formula	symmetry	system	method	remark	result	experiment
defect chalcopyrite HgGa2S4	-	ε_[001] = +1%, uniaxial	HSE06@PBE	-	calculated smallest direct gap 2.678 eV	unstrained HgGa2S4 (thiogallate, I-4): smallest direct gap 2.84 eV (300 K, optical)
HfRuN2	No. 187	-	rVV10	-	density of states within about 0.2 eV of the Fermi energy 0.711 states/eV per atom	-
MgSiN2	No. 156	-	GW (G0W0 from LDA)	-	calculated band gap 2.92 eV	MgSiN2 (wurtzite-type superstructure, orthorhombic, Pna21): band gap 5.6 eV (powder, X-ray absorption and emission spectroscopy)
Sb2STe2	No. 8	P = 4.5 GPa	r2SCAN+D3(BJ)	-	length of lattice vector a 14.41 angstrom; cell parameter along the b axis 4.024 angstrom; cell length c 9.265 angstrom; ρ_calc 6.574 g/cm3; avg. NN distance rNN 2.707 angstrom; shortest center-to-vertex distance in the Sb coordination polyhedron 2.473 angstrom	-
tetragonal SrZrO3	I4/mcm	-	LDA	-	calculated band gap 3.69 eV	-
WSiC2	No. 186	ε_[11-20] = +1.5%, uniaxial	PBE	-	avg. transverse strain εT -0.361 %	-
K3CuFeO4	Cmcm	-	PBE+U	-	atomic volume 17.6 A^3/atom	-
Mn5Ge3	No. 193	in the Mn5Si3 lattice	PBEsol	-	density of states within about 0.4 eV of the Fermi energy 0.894 states/eV per atom; spin polarization near EF -3.24 %; maximum spin magnetic moment on a single atom 2.737 μB	Mn5Ge3 (P63/mcm): ordered moment 3.32 μB (for Mn, roughly, the larger of two Mn sites, at 5 K, by neutron diffraction, on a powder)
spinel CoRh2O4	-	under biaxial strain of -2% in the (001) plane	MACE-MPA-0 (machine-learned potential)	-	strain energy 4.932 meV per atom; mean in-plane stress σ∥ (positive = tensile) -3.576 GPa	-
Pb2SnTi3O9	No. 123	-	LAK	-	hole effective mass mh* harmonically averaged over directions 0.526 mₑ	-
B2 LuAu	-	in the YAu lattice	PET-MAD-S 1.6 (machine-learned potential)	-	GH 27.03 GPa; modulus of elasticity (Hill average) 71.81 GPa; second-order elastic constant C11 109.8 GPa; second-order elastic constant C12 49.65 GPa; second-order elastic constant C44 25.17 GPa; ν_VRH 0.328	-
Al3NPAs	No. 156	ε_[0001] = -0.75%, uniaxial	PBE	-	avg. transverse strain εT 0.230 %	-
Sr2TiNbO6	P4/mmm	-	PBE	-	atomic volume 12.9 A^3/atom	-
Sn2PbSi	R3m	-	r2SCAN+D3(BJ)	-	density of states within about 0.2 eV of the Fermi energy 0.090 states/eV per atom	-
Ge2Bi3SbTe8	-	sheet	HSE06@PBE	-	calculated band gap 1.31 eV	-
MnCoNi2	No. 216	-	PBEsol	-	ρ_calc 8.775 g/cm3; avg. NN distance rNN 2.422 angstrom; length of lattice vector a 5.594 angstrom; mean distance between the manganese site and the 8 closest atoms 2.422 angstrom	-
MgHgZn2Te4	No. 115	-	MACE-MPA-0 (machine-learned potential)	without LO-TO splitting	highest-frequency Γ mode without LO–TO splitting 256 cm⁻¹	-
ordered Sn1.5Si3.5C	No. 156	P = 4 GPa	PBEsol	-	length of lattice vector a 3.841 angstrom; cell length c 18.71 angstrom; ρ_calc 4.005 g/cm3; avg. NN distance rNN 2.224 angstrom; shortest center-to-vertex distance in the Sn coordination polyhedron 2.106 angstrom; maximum first-shell bond length around tin 2.545 angstrom	-
wurtzite AlP	P63mc	-1.2% biaxial strain in the (11-20) plane	WC	-	calculated band gap 1.59 eV	unstrained AlP (phase not stated): band gap 2.45 eV (approximate)
InSbSTe2	No. 160	-	HSE06@PBE	doubtful: the step to a band edge, which was taken from another method's bands, may not hold here	calculated band gap 0.38 eV	-
HfZrCN	R3m	-	PBE	-	atomic volume 12.4 A^3/atom	-
Ga3P2Sb	I-4m2	-	PBEsol	-	ρ_calc 4.793 g/cm3; avg. NN distance rNN 2.423 angstrom; length of lattice vector a 4.005 angstrom; cell length c 16.97 angstrom; mean distance between the phosphorus site and the 4 closest atoms 2.392 angstrom	-
Mo3Ru5	No. 25	under biaxial strain of +1.5% in the (001) plane	r2SCAN	-	density of states within about 0.2 eV of the Fermi energy 0.991 states/eV per atom; strain energy 9.586 meV per atom; mean in-plane stress σ∥ (positive = tensile) 7.405 GPa	-
BaSnHfTiO6	F-43m	-	MACE-MPA-0 (machine-learned potential)	-	heat of formation -2.92 eV atom⁻¹	-